DFT-PBEsol predicts that LaLu3N2Se2F2 (space group Cm) (-0.5% biaxial strain in the (010) plane) has a softest optical mode frequency at q = 0 (negative if unstable) of 64.58 cm-1, an average high-frequency dielectric constant of 6.339 and a zero-frequency electronic refractive index (directional average) of 2.518.
HSE06+D3 predicts that HfSnSSe3 (space group P3m1) has a calculated Eg (direct) of 1.998 eV.
DFT-PBEsol predicts that AuGaSe2 (space group I-42m) has an average high-frequency dielectric constant of 8.291 and a zero-frequency electronic refractive index (directional average) of 2.879.
DFT-HSE06 predicts that Zr2Pt2AlSb (space group I-42d) has a calculated Eg (direct) of 1.476 eV.
PBE0 gives AgAlSe2 (space group P3m1) (-0.75% uniaxial strain parallel to [1-100]) a softest optical mode frequency at q = 0 (negative if unstable) of 38.00 cm-1.
DFT-r2SCAN predicts that MgAl2Se4 (space group I-42m) has a softest optical mode frequency at q = 0 (negative if unstable) of 94.38 cm-1, a lattice thermal conductivity at 300 K, averaged over x, y and z of 13.03 W/m·K, a lattice contribution to the thermal conductivity normal to the c axis at 300 K of 15.66 W/m·K, a lattice thermal conductivity κL along c at 300 K of 7.781 W/m·K and a directionally averaged lattice thermal conductivity at 300 K without isotope scattering of 13.79 W/m·K.
PET-MAD-S 1.6+D3(BJ) (machine-learned potential) gives CuGa2AsS2 (space group I-4m2) (remark: without LO-TO splitting) a highest phonon wavenumber at q = 0 (without LO–TO splitting) of 342 cm-1.
EAM (force field) predicts that Ni3Pd (space group I4/mmm) (remark: without LO-TO splitting) has a highest phonon wavenumber at q = 0 (without LO–TO splitting) of 280 cm-1.
r2SCAN+D3(BJ) gives ordered Ge0.5Sn0.5S1.5Te0.5 (space group P3m1) a softest optical mode frequency at q = 0 (negative if unstable) of 26.59 cm-1.
rVV10 gives Zn2Al2Se3Te2 (space group P-3m1) a V/N of 26.3 Å^3/atom.
DFT-PBEsol gives PbMgSnS3 (space group P3m1) a softest optical mode frequency at q = 0 (negative if unstable) of 55.61 cm-1.
LDA+SOC gives Pd3Rh (space group Pm-3m) an electronic density of states near the Fermi level (within about 0.2 eV) of 1.849 states/eV per atom.
rVV10 predicts that VWSe2Te2 (space group P3m1) has a V/N of 23.8 Å^3/atom.
SG4 gives YScAu4 (space group C2/m) a softest optical mode frequency at q = 0 (negative if unstable) of 67.76 cm-1.
MS2 gives ZrWAg (space group P4/nmm) (remark: doubtful: it relaxed to a cell whose proportions differ from the given one's by over 8%) a calculated band gap of 0.00 eV.
PET-OMat-S (machine-learned potential) gives TaVAsP (space group Imm2) a V/N of 15.6 Å^3/atom.
DFT (LDA) predicts that NbRuMo2 (space group F-43m) has a calculated band gap of 0.00 eV.
DFT-PBEsol gives LuAlSi2O7 (space group C2) a total (electronic + ionic) dielectric constant of 10.5.
DFT-PBEsol predicts that ordered Mg0.5Zn0.5Te0.25S0.75 (space group Cm) (remark: without LO-TO splitting) has a highest phonon wavenumber at q = 0 (without LO–TO splitting) of 368 cm-1.
BEEF-vdW gives As3Se2 (space group R-3m) an E_f of 0.00 eV/atom.
r2SCAN+D4 gives CdIn2SiO6 (space group R3) (under biaxial strain of +2.25% in the (0001) plane) a total (electronic + ionic) dielectric constant of 14.8.
SG4 predicts that stannite Cu2ZnGeSe4 (space group I-42m) has a V/N of 21.4 Å^3/atom. In experiments on it, the volume is 21.73 Å³/atom (diffraction).
MS0 gives Rb2HfCl2I4 (space group C2/m) an E_f of -1.63 eV/atom.
DFT-r2SCAN predicts that SrCa2Bi2 (space group P-3m1) has a density ρ of 5.088 g/cm^3, a mean distance to the closest neighbouring atom of 3.242 Å, a lattice parameter along the a axis of 5.213 Å, a unit cell dimension c of 8.124 Å and a Bi-site bond length averaged over the 7 nearest neighbours of 3.358 Å.